DFT results

CHGNet 0.3.0 (machine-learned potential) gives hexagonal RbY2InS4 (space group No. 187) ((11-20) biaxial strain, ε = -1%) a volume of 26.8 Å³/atom. r2SCAN meta-GGA gives rhombohedral ordered AlP0.2Sb0.8 (space group No. 160) a volume of 27.6 Å³/atom. DFT (PBEsol) predicts that triclinic CdScAlSe3Te (space group No. 1) has a volume of 28.3 Å³/atom. PET-OMat-S (machine-learned potential) gives RuPSe (space group P21/c) a volume of 16.6 Å³/atom. r²SCAN+rVV10 predicts that hexagonal BaTlS6I (space group No. 187) has a volume of 31.2 Å³/atom. rigid-ion Morse (force field) gives thortveitite-type Sc2Ge2O7 (space group C2/m) a volume of 12.6 Å³/atom. B1WC gives Tl2SnTe (space group I-42d) a volume of 37.5 Å³/atom. r²SCAN+rVV10 predicts that altaite (PbTe) has a volume of 34.3 Å³/atom. Experiment gives it a volume of 33.90 Å³/atom (diffraction). DFT (PBEsol) gives tetragonal Sc2NiZn (space group No. 123) a volume of 16.6 Å³/atom. rSCAN predicts that rhombohedral Mo2WB6 (space group No. 166) has a volume of 8.8 Å³/atom. r²SCAN+D3(BJ)-ATM predicts that orthorhombic CsZn2GaSe4 (space group No. 23) has a volume of 30.1 Å³/atom. HSE06 hybrid DFT predicts that rhombohedral SrCu4P2 (space group No. 166) has a volume of 16.0 Å³/atom. MACE-MPA-0 (machine-learned potential) predicts that Sr2MnTeO6 (space group Fm-3m) (remark: not the ground state) has a volume of 13.7 Å³/atom. r²SCAN+rVV10 predicts that rhombohedral GeSiC3 (space group No. 166) has a volume of 10.3 Å³/atom. DFT (PBEsol) predicts that LiMg2NS (space group P4/mmm) has a volume of 13.3 Å³/atom. r²SCAN+D3(BJ) predicts that monoclinic SrV2O6 (space group No. 12) ((010) biaxial strain, ε = +0.8%) has a volume of 13.0 Å³/atom. When unstrained SrV2O6 (Pnma) is measured, the volume is 12.49 Å³/atom (diffraction). DFT-LDA predicts that monoclinic InMoO4F (space group No. 12) (under 1.5 GPa) has a volume of 14.5 Å³/atom. r2SCAN meta-GGA gives Cd4SSeTe2 (space group P-42m) a volume of 31.0 Å³/atom. BLYP gives tetragonal BaZrN2 (space group No. 129) (under 16 GPa) a volume of 16.8 Å³/atom. DFT-LDA predicts that ZrRuNiGa (space group F-43m) has a volume of 14.3 Å³/atom. r2SCAN meta-GGA predicts that BeAg2I3Br (space group Cm) has a volume of 34.1 Å³/atom. r²SCAN+SOC gives tetragonal ZrIr2Ga (space group No. 139) a volume of 15.8 Å³/atom. r²SCAN+D3(BJ) predicts that SnNI (space group P4/nmm) has a volume of 22.8 Å³/atom. DFT (PBEsol) predicts that anti-ThCr2Si2-type La2BiO2 has a volume of 22.9 Å³/atom.